Crystal  Symmetry  Case  Functional  Remark  Result  observed
Ag5Sn  R32  +3.6% biaxial strain in the (10-10) plane  vdW-DF-cx  -  electronic density of states near the Fermi level (within about 0.2 eV) 0.255 states/eV per atom; strain energy per atom 19.08 meV/atom; ⟨σ∥⟩ (tension positive) 4.658 GPa  -
Al7P2As3Sb2  R3m  +3% biaxial strain in the (10-10) plane, other dimensions held  r2SCAN  without LO-TO splitting  top zone-centre optical mode 419 cm-1  -
Ti5Cu  Cmmm  -  PET-OMAD-S (machine-learned potential)  doubtful: it relaxed to a cell whose proportions differ from the given one's by over 8%  Hill-averaged shear modulus GH 35.29 GPa; Hill Young's modulus EH 95.44 GPa; VRH Poisson's ratio 0.352; longitudinal acoustic velocity (polycrystalline average) 5.363 km/s; aggregate shear-wave velocity VS 2.563 km/s; θD^el 343.4 K  -
Sr2GeO4  Ama2  -1% biaxial strain in the (010) plane  r2SCAN  -  softest optical mode frequency at q = 0 (negative if unstable) 82.86 cm-1; direction-averaged optical dielectric constant 3.174; long-wavelength refractive index n∞ averaged over polarisation directions 1.782  -
Bi2Ti4O11  C2/m  +1% biaxial strain in the (001) plane  HSE06  -  V/N 12.3 A^3/atom  unstrained Bi2Ti4O11 (C2/m): volume 12.24 Å³/atom (diffraction)
HfTiSe2Te2  P3m1  -1% biaxial strain in the (0001) plane  r2SCAN  -  calculated energy band gap 0.00 eV  -
Hf2MoIn  P4/mmm  -  r2SCAN  -  V/N 20.0 A^3/atom  -
NbNi2  Cmcm  -  rSCAN  -  electronic density of states near the Fermi level (within about 0.2 eV) 0.594 states/eV per atom  -
Rh2O3(II)-type Ga2O3  -  +2% uniaxial strain along [001]  MACE-MPA-0 (machine-learned potential)  -  strain energy per atom 2.850 meV/atom; uniaxial tensile stress (negative in compression) 4.576 GPa  -
Hf2PdPt3  P4mm  on the lattice of Hf2PdAu3  HSE06  -  calculated energy band gap 0.00 eV  -
L12 Fe3Ge  -  -  r2SCAN  -  electronic density of states near the Fermi level (within about 0.4 eV) 0.461 states/eV per atom; spin polarization near the Fermi level -2.96 %; largest local spin magnetic moment μ_spin 2.728 Bohr magnetons  ordered moment 2.2 μB (for Fe, by magnetisation measurements)
TiAuZnAl  Pmmm  -  PET-OMat-S (machine-learned potential)  without LO-TO splitting  top zone-centre optical mode 319 cm-1  -
InCrO2  R-3m  +0.5% biaxial strain in the (11-20) plane  r2SCAN  -  V/N 12.8 A^3/atom  -
CsLiCdSe2  I-4m2  -  SOGGA  -  calculated energy band gap 1.69 eV  -
FeCoNi  I4mm  -  PBEsol+SOC  -  electronic density of states near the Fermi level (within about 0.2 eV) 1.134 states/eV per atom; largest local spin magnetic moment μ_spin 2.507 Bohr magnetons; magnitude of the largest atomic orbital magnetic moment 0.083 Bohr magnetons  -
FePd4Au  Pmmm  -  HISS  -  V/N 15.4 A^3/atom  -
Ga4AlBN6  R3  at 2 GPa  PET-OMAD-S (machine-learned potential)  without LO-TO splitting  top zone-centre optical mode 792 cm-1  -
RbCdF2Cl  P4mm  -  PBEsol  -  V/N 22.5 A^3/atom  -
AgInGa4S4Se4  P-42m  -  r2SCAN  -  V/N 24.2 A^3/atom  -
V2MnRu3  P4/mmm  -  AM05  not the ground state  electronic density of states near the Fermi level (within about 0.4 eV) 0.960 states/eV per atom; spin polarization near the Fermi level 24.33 %; largest local spin magnetic moment μ_spin 3.334 Bohr magnetons  -
PNO  I212121  +2% biaxial strain in the (010) plane, other dimensions held  PBEsol  without LO-TO splitting  top zone-centre optical mode 1270 cm-1  -
Li4Sr3SnPbN6  Cm  -  PBEsol  -  effective mass of electrons 0.22 m₀  -
Al5N3O3  Pmm2  -  r2SCAN+D3(BJ)  -  V/N 11.2 A^3/atom  -
Pt5Al  Cmmm  -  PBEsol  without LO-TO splitting  top zone-centre optical mode 253 cm-1  -